Crystal & Space group & Case & Theory & Remark & Result & lab value \\
\hline
Fe$_{2}$BSb & P2$_{1}$, #4 & +2.25% biaxial strain in the (001) plane & DFT (PBE) & - & average volume per atom 14.3 A^3/atom & - \\
Hf$_{3}$PbSr$_{2}$O$_{9}$ & P4/mmm, #123 & at 4 GPa & LAK & - & electron band mass 0.81 m₀ & - \\
NaCl-type BaO & - & - & WC & - & average volume per atom 21.0 A^3/atom & - \\
AlSc$_{5}$N$_{6}$ & P$\bar{3}$m1, #164 & - & DFT (PBEsol) & - & bulk elastic modulus 219 GPa & - \\
SnZrSe$_{4}$ & - & sheet & DFT (PBE) & - & average in-plane Young's modulus Y$_{2D}$ 42.70 N/m & - \\
CoSe$_{2}$ & Pa$\bar{3}$, #205 & on the lattice of CoTe2 & DFT (PBEsol) & doubtful & density of electronic states g(E) within roughly 0.4 eV on either side of the Fermi level 0.590 states/eV per atom & - \\
W$_{4}$NbGe$_{3}$Si$_{7}$ & Cm, #8 & - & PET-OMat-S (machine-learned potential) & - & average volume per atom 14.4 A^3/atom & - \\
GaFeMo & I4mm, #107 & - & DFT (PBEsol) & doubtful & heat of formation -0.12 eV per atom & - \\
NiPdSi2 & P21 & at 12 GPa & DFT (PBEsol) & - & first-shell Ni bond distance (max.) 2.738 Å; volume change -5.633 % & - \\
ZnSnN2 & P-6m2 & - & revTPSS & - & theoretical band gap E$_{g}$ 0.00 eV & - \\
Li$_{2}$N$_{2}$S$_{3}$O$_{3}$ & C2, #5 & -1% uniaxial strain along [100] & DFT-LDA & - & average volume per atom 12.5 A^3/atom & - \\
Ta$_{2}$O$_{5}$ & Pmm2, #25 & +0.8% uniaxial strain along [010] & DFT (PBE) & - & average volume per atom 12.8 A^3/atom & unstrained Ta2O5 (Pmmm): volume = 12.73 Å³/atom (diffraction) \\
PtSbSe$_{3}$ & C2/m, #12 & on the lattice of PtSbTe3 & rev-vdW-DF2 & doubtful & density of electronic states g(E) within roughly 0.2 eV on either side of the Fermi level 0.226 states/eV per atom & - \\
Sn$_{2}$PbBaF$_{8}$ & - & sheet, +3% biaxial strain in its plane & PBE+D3(BJ) & - & EA 1.67 eV & - \\
InCuO$_{2}$ & P3m1, #156 & - & PW91 & - & density of electronic states g(E) within roughly 0.2 eV on either side of the Fermi level 0.442 states/eV per atom; average band velocity magnitude at E$_{F}$ 1.887 10⁵ m/s & - \\
BaCaSi4 & P-3m1 & on the lattice of BaSrSi4 & PET-OMat-S (machine-learned potential) & without LO-TO splitting & highest phonon wavenumber at q = 0 (without LO–TO splitting) 391 cm-1 & - \\